Computed values

When unstrained ZnO (P63mc) is measured, the volume is 11.90 Å³/atom (293 K, diffraction). Calculations on B4 zinc(II) oxide (under biaxial strain of -2.4% in the (101̄0) plane) with r2SCAN+D4 yield a volume per atom of 11.5 Å³ per atom.
Calculations on TiMnRhGe in No. 216 with DFT (LDA) yield a volume per atom of 12.7 Å³ per atom.
With r2SCAN+rVV10, we obtain for Sr₃SnO₄ in No. 38 a volume per atom of 16.9 Å³ per atom.
In the lab, unstrained Ta (Im-3m) shows a volume of 18.01 Å³/atom (diffraction). With EAM (force field), we obtain for α-tantalum metal ([001] axis strained uniaxially by +2%) a volume per atom of 18.1 Å³ per atom.
As measured, unstrained VNi2 (Immm) has a volume of 11.57 Å³/atom (diffraction). With hybrid DFT (HSE06), we obtain for Pt2Mo-type VNi₂ (under biaxial strain of -1.6% in the (010) plane) a volume per atom of 10.9 Å³ per atom.
With DFT (r2SCAN), we obtain for V₂Os in No. 164 a volume per atom of 13.3 Å³ per atom.
With PET-OMat-S (machine-learned potential), we obtain for HgCdSSe in No. 186 a volume per atom of 28.4 Å³ per atom.
Calculations on ZrTi₃Si₄ in No. 6 with WC yield a volume per atom of 15.4 Å³ per atom.
Calculations on Zr2Au4ZnAl in P-3m1 with DFT (r2SCAN) yield a volume per atom of 18.4 Å³ per atom.
Calculations on Zr₂Fe₂Al in No. 71 ([100] axis strained uniaxially by -3%) with DFT (r2SCAN) yield a volume per atom of 16.0 Å³ per atom.
With DFT (r2SCAN), we obtain for ZnAlSbTe in No. 160 a volume per atom of 29.0 Å³ per atom.
When AgInSe2 (I-42d) is measured, the volume is 27.27 Å³/atom (diffraction). With DFT (PBEsol), we obtain for chalcopyrite silver indium diselenide a volume per atom of 27.3 Å³ per atom.
With DFT (PBEsol), we obtain for La₂Rh₄NiPdB₂ in No. 139 a volume per atom of 14.9 Å³ per atom.
With DFT (LDA), we obtain for NaGaAs in C2/m a volume per atom of 22.2 Å³ per atom.
Calculations on Ba₃GeSn₂O₉ in No. 164 with SevenNet-0 (machine-learned potential) yield a volume per atom of 13.9 Å³ per atom.
Calculations on La₂Al₃Ga in No. 25 with OFR2 yield a volume per atom of 24.5 Å³ per atom.